Simulation summary

triclinic BaAgF5(001) [P-1, triclinic], 7.6 Å film / r²SCAN / ionization potential (IP): 8.78 eV
tetragonal Y2VAsO8(100) [I-4m2, tetragonal], 7.1 Å film / EV93 / ionization potential (IP): 6.86 eV
PdSe6I2, As substituting for Se (site 2 of 3) in a sheet, 1 in 24 / LDA / ionization potential (IP): 5.46 eV
tetragonal Hg2SiTe4(101) [I-42m, tetragonal], 16.7 Å film / TM / ionization potential (IP): 5.23 eV
monoclinic SrTeF6(100) [C2/m, monoclinic], 8.9 Å film / r²SCAN / ionization potential (IP): 7.76 eV
trigonal Hf3S4Se2 [P31m, trigonal], two-dimensional (2D) nanosheet, 3 layers / rVV10 / ionization potential (IP): 6.12 eV
rhombohedral CdGaAsS(11-20) [R3m, rhombohedral], 8.1 Å film / HSE / ionization potential (IP): 5.98 eV
columbite-type tin dioxide(110), 11.0 Å film / vdW-DF-cx / ionization potential (IP): 7.26 eV; vs measured: SnO2 (rutile, P42/mnm): ionisation energy 8.5 eV
wolframite-type magnesium tungstate(001) [P2/c, monoclinic], 4.9 Å film / GGA-PBEsol / ionization potential (IP): 7.78 eV
orthorhombic ordered ZnSe0.4Te0.6(100) [Imm2, orthorhombic], 6.3 Å film / HSE12+SOC / ionization potential (IP): 6.02 eV
triclinic As2OS2 [P1, triclinic], two-dimensional (2D) nanosheet, 1 layer / PBEsol+D3(BJ) / ionization potential (IP): 5.62 eV
monoclinic Ba5SnS6(010) [C2/m, monoclinic], 19.9 Å film / GGA-PBEsol / ionization potential (IP): 3.09 eV